orthorhombic Mn2Co3Ni3 intermetallic [Pmm2], sheared by +6.75% between the [100] and [001] axes
functional: r2SCAN meta-GGA
near-Fermi-level density of states (DOS, window half-width ≈ 0.2 eV): 0.729 states/eV per atom
DOS spin polarization near EF: -33.65 %
maximum spin magnetic moment on a single atom: 3.347 μ_B

NiAs-type MoN [P63/mmc]
functional: DFT-LDA
V/N: 9.6 Å3/atom
lab value: MoN (P63mc): volume 10.01 Å³/atom (diffraction)

monoclinic Ga2AlAs2Sb [Cm]
functional: DFT (PBEsol)
remark: doubtful: it includes the strain energy of another functional's geometry
formation energy from the elements: -0.24 eV atom⁻¹

BAlSbAs [Pm], Pm order with 50% unlike pairs
functional: DFT (PBEsol)
lattice parameter a: 6.519 angstrom
cell parameter along the b axis: 3.806 angstrom
unit cell dimension c: 6.607 angstrom
volumetric mass density: 4.750 g/cm³
mean NN distance: 2.250 angstrom

trigonal GeTiO4 [P-3m1], P-3m1 ordering, 62% unlike pairs
functional: HSE06 hybrid DFT
calculated band gap: 4.91 eV

Zr4C3N [R-3m], -0.75% biaxial strain in the (0001) plane
functional: vdW-DF2
near-Fermi-level density of states (DOS, window half-width ≈ 0.2 eV): 0.176 states/eV per atom
E_strain: 2.175 meV atom⁻¹
average in-plane stress (σxx + σyy)/2 (tensile > 0): -3.422 GPa

rhombohedral yttrium scandium indium nitride YScIn2N4 [R-3m], -4.5% uniaxial deformation along [11-20]
functional: AM05
calculated band gap: 1.39 eV

cubic Ce3Tl intermetallic [Pm-3m], (001) biaxial strain, ε = +3%
functional: SevenNet-0 (machine-learned potential)
V/N: 28.6 Å3/atom

monoclinic VOF3 [P21/c]
functional: PBE+D3(BJ)
V/N: 13.9 Å3/atom
lab value: volume 13.02 Å³/atom (183 K, diffraction)

tetragonal Hf2SnSiO8 [I-4m2]
functional: DFT (PBEsol)
formation energy from the elements: -2.78 eV atom⁻¹

cubic nickel cobalt silicide NiCo2Si [Fm-3m]
functional: DFT (PBEsol)
near-Fermi-level density of states (DOS, window half-width ≈ 0.2 eV): 1.333 states/eV per atom
mean Fermi velocity ⟨vF⟩: 2.084 10⁵ m/s
DOS spin polarization near EF: -54.24 %
maximum spin magnetic moment on a single atom: 0.804 μ_B

triclinic copper gallium aluminum oxide CuGa2Al3O8 [P1]
functional: MACE-MPA-0 (machine-learned potential)
remark: doubtful
formation energy from the elements: -2.37 eV atom⁻¹

monoclinic In3Al3PAs5 [Cm], -3% uniaxial deformation along [001]
functional: DFT-LDA
harmonic average of the effective mass of holes over crystal directions: 0.124 m_0

tetragonal WO3 [P4/ncc], -1.5% uniaxial deformation along [110]
functional: DFT (PBEsol)
remark: doubtful
electron effective mass m*: 0.27 m_0
lab value: unstrained WO3 (P21/c): electron mass 0.9 m_e (298 K, approximate value)

Co5Pd3Si2Ge2 [Pmm2], at 1.5 GPa
functional: DFT (PBE)
total magnetic moment per atom: 0.14 μB/atom

Sn2Ge2Se5S3, sheet, -2.4% biaxial strain in its plane
functional: DFT (PBE)
remark: doubtful: the gap is so narrow that the bands may be inverted
harmonic average of the effective mass of holes over crystal directions: 0.336 m_0

demicheleite-(I) (BiSI) [Pnma], -4.5% uniaxial strain along [100]
functional: DFT-LDA
remark: doubtful: it relaxed to a cell whose proportions differ from the given one's by over 8%
calculated band gap: 1.38 eV
lab value: unstrained BiSI (Pnma): band gap 1.51 eV (powder, diffuse reflectance)

trigonal SiNb2N3 [P-3m1], (0001) biaxial strain, ε = -3.6%
functional: DFT (PBE)
V/N: 9.3 Å3/atom

monoclinic neodymium holmium iron silicide NdHoFeSi2 [C2/m]
functional: DFT (PBE)
lattice parameter a: 10.69 angstrom
cell parameter along the b axis: 4.168 angstrom
unit cell dimension c: 10.10 angstrom
conventional unit cell angle β: 119.1 degrees

monoclinic cobalt platinum nickel germanide CoPt2NiGe4 [Pm]
functional: MS2
remark: doubtful: it includes the strain energy of another functional's geometry
formation energy from the elements: -0.43 eV atom⁻¹

hexagonal Na2PbSn intermetallic [P63/mmc]
functional: PET-OMat-S (machine-learned potential)
incompressibility: 23 GPa

orthorhombic Ga2BAs3 [Imm2]
functional: PET-MAD-S 1.6 (machine-learned potential)
V/N: 19.3 Å3/atom

2H-SiGe
functional: GFN1-xTB (tight binding)
V/N: 23.2 Å3/atom

orthorhombic Ni3Cu3Sn2 intermetallic [Amm2], (100) biaxial strain, ε = -1.2%
functional: MACE-MPA-0 (machine-learned potential)
V/N: 13.5 Å3/atom